Formula & Symmetry & Theory & Bulk elastic modulus [GPa] & lab value \\
\hline
calcite-type aluminum orthoborate & - & DFT (r2SCAN) & 227 & bulk modulus = 207.2 GPa (synchrotron powder XRD in a diamond anvil cell at room temperature) \\
K3BiTe3 & P213 & r2SCAN+rVV10 & 13 & - \\
ScWMoB6 & P3m1 & DFT (r2SCAN) & 271 & - \\
LaCd2 & P6/mmm & DFT (r2SCAN) & 48 & - \\
As2Te2O9 & R-3c & DFT (r2SCAN) & 120 & - \\
bismuth pyrotitanate (Bi2Ti2O7) & P31 & DFT (r2SCAN) & 113 & - \\
TlCu2SbSe4 & P3121 & r2SCAN+rVV10 & 41 & - \\
HoScHg & Pnma & DFT (PBEsol) & 73 & - \\
BiAsO4 & P21/m & r2SCAN+rVV10 & 58 & - \\
Ca3AgHClF3 & Imm2 & DFT (r2SCAN) & 29 & - \\
Li3PtGe2 & I41/amd & DFT (PBEsol) & 76 & - \\
LaPtTe & Pnma & DFT (r2SCAN) & 63 & - \\
Zr8ON6 & Fm-3m & DFT (r2SCAN) & 239 & - \\
Ga3AsS3 & Pmn21 & r2SCAN+rVV10 & 44 & - \\
delafossite copper aluminum oxide & R-3m & r2SCAN+U & 185 & bulk modulus = 200 GPa (high-pressure X-ray diffraction) \\
Cd2Te3O8 & P1 & DFT (r2SCAN) & 29 & - \\
CsInSe2 & C2/c & r2SCAN+rVV10 & 24 & - \\
Ca2InN & Cmcm & DFT (PBEsol) & 48 & - \\
Li4ReO5 & I4/m & DFT (r2SCAN) & 88 & - \\
Mg2In3AlO8 & C2/m & DFT (r2SCAN) & 167 & - \\
magnesium indium oxide (MgIn2O4) & R3m & DFT (r2SCAN) & 147 & - \\
NdCrBeB3 & Cmmm & DFT (r2SCAN) & 150 & - \\
scandium arsenide (ScAs) & P63/mmc & DFT (r2SCAN) & 91 & - \\
NiAl8Ge & P4/mmm & DFT (r2SCAN) & 95 & - \\
Cu4B4TeSe7 & P1 & DFT (r2SCAN) & 92 & - \\
Na7CN2 & C2/m & DFT (r2SCAN) & 13 & - \\
TaVB2 & Amm2 & DFT (r2SCAN) & 291 & - \\
LuHfIrPtSb2 & R3m & r2SCAN+rVV10 & 144 & - \\
Ni4GeTe2 & R-3m & DFT (PBEsol) & 70 & - \\
Sc2Mg3N & P-3m1 & DFT (r2SCAN) & 63 & - \\
Na2BaO & I4/mmm & DFT (r2SCAN) & 17 & - \\
V3Co2PN & P3m1 & DFT (r2SCAN) & 170 & - \\